Simulation summary

* HfTiTe4 (P-3m1), -0.5% uniaxial strain along [11-20]: PBE+D3(BJ) computed band gap 0.00 eV
* Fe4Co3Pt (P4/mmm): AM05 formation energy -0.04 eV/atom
* ordered GeS0.125Se0.875 (Pm), +2.4% biaxial strain in the (001) plane: rev-vdW-DF2 lattice constant a 4.498 Å, lattice constant b 7.914 Å, lattice constant c 10.87 Å, density 5.002 g/cm³, mean distance to the nearest neighbour 2.554 Å, shortest distance from S to its first shell of neighbours 2.443 Å
* Gd2CuO4 (I4/mmm): PBE largest spin moment on one atom 6.768 μB
* Ca3SiTe (P-6m2): WC formation energy -0.84 eV/atom
* BiSc5Se2Te7, atomically thin sheet: PBEsol (remark: doubtful) electron affinity 5.00 eV
* LiZnP (F-43m): r²SCAN+D3(BJ) elastic constant C44 65.22 GPa, Poisson's ratio (Hill average) 0.177, longitudinal speed of sound in a polycrystal 6.362 km/s, transverse speed of sound in a polycrystal 3.986 km/s, elastic Debye temperature 528.6 K
* KGaF4 (I-4m2): SCAN hole mass (harmonic mean over directions) 3.735 m_e
* PtNiSi2 (Pmn21), at 3 GPa: PBEsol lattice constant a 3.478 Å, lattice constant b 5.313 Å, lattice constant c 5.722 Å, density 9.735 g/cm³, mean distance to the nearest neighbour 2.333 Å, shortest distance from Si to its first shell of neighbours 2.332 Å
* ordered PbS0.5Se0.5 (R-3m): LDA computed smallest direct gap 0.149 eV [measured: PbS0.5Se0.5 (alloy, Fm-3m): band gap 0.33 eV (300 K)]
* VO (R-3m), +1% uniaxial strain along [0001]: PBE mean transverse strain -0.189 %
* CoNi2Pd (Cmmm), on the lattice of CoNi2Cu: PBE mean distance to the nearest neighbour 2.498 Å, mean distance from the Pd site to its 12 nearest neighbours 2.507 Å
* Cs2AgBiBr6 (I4/mmm): PBEsol volume 35.1 Å³/atom
* InAl2N3 (P3m1), +2% uniaxial strain along [11-20]: PBE energy relative to the unstrained cell 3.335 meV/atom, uniaxial stress, positive in tension 4.279 GPa
* CoAs (P63mc): PBEsol density 7.797 g/cm³, mean distance to the nearest neighbour 2.278 Å, lattice constant a 2.930 Å, lattice constant c 7.669 Å, shortest distance from Co to another atom 2.278 Å [measured: CoAs (modderite, Pnma): density 8.28 g/cm³]
* TiMoSe2Te2 (P-6m2), on the lattice of WMoSe2Te2: PBE+D3(BJ) mean distance to the nearest neighbour 2.639 Å, mean distance from the Ti site to its 6 nearest neighbours 2.731 Å
* wurtzite AlSb (P63mc), +1.2% biaxial strain in the (0001) plane: PBE (remark: without LO-TO splitting) highest zone-center phonon 307 cm-1 [measured: unstrained AlSb (F-43m): highest zone-centre phonon 319 cm⁻¹ (infrared reststrahlen reflectivity)]
* TiO2 (P6222): rSCAN energy relative to the P3121 structure -0.02 meV/atom
* HfTa3 (Cmmm), +1.5% uniaxial strain along [001]: WC density of states within about 0.2 eV of the Fermi level 1.480 states/eV per atom
* In7P5As2 (C2), C2 order with 43% unlike pairs: HSEsol computed smallest direct gap 0.953 eV
* CdSnO3 (C2/m), -2.4% uniaxial strain along [010]: PBE (remark: doubtful) hole mass (harmonic mean over directions) 1.188 m_e
* β-Si3N4 (P63/m): HSE06@PBE computed smallest direct gap 5.959 eV [measured: Si3N4 (γ, spinel, Fd-3m): band gap 5.05 eV (direct)]
* InBAl4N6 (Cm): PBE (remark: doubtful) hole mass (harmonic mean over directions) 0.893 m_e
* Ca2NCl (R-3m), -3% uniaxial strain along [0001]: r²SCAN mean electronic relative permittivity 4.371
* hexagonal WC, on the lattice of WN: CHGNet 0.3.0 (machine-learned potential) (remark: without LO-TO splitting) highest zone-center phonon 399 cm-1
* BPS4 (I222), +2.4% biaxial strain in the (001) plane: r²SCAN+D3(BJ) lowest optical phonon at the zone centre (negative if imaginary) 81.20 cm⁻¹
* La2YScO6 (Amm2): GW (G₀W₀@PBE) computed smallest direct gap 5.274 eV
* Ir2PdNiGe4 (Pm): PET-OMat-S (machine-learned potential) bulk modulus 146 GPa
* ordered Hf0.5Zr0.5Se3, atomically thin sheet: LDA+SOC (remark: doubtful) ionization potential 5.29 eV
* ordered W0.5Mo0.5N (Pmma), +1.2% biaxial strain in the (010) plane: PBE density of states within about 0.2 eV of the Fermi level 0.465 states/eV per atom, energy relative to the unstrained cell 6.665 meV/atom, mean in-plane stress, positive in tension 8.560 GPa
* L10 CoPt (P4/mmm): MEAM (force field) volume 13.5 Å³/atom [measured: volume 13.34 Å³/atom (diffraction)]
* LiAlTe2 (R-3m): mBJ computed smallest direct gap 1.135 eV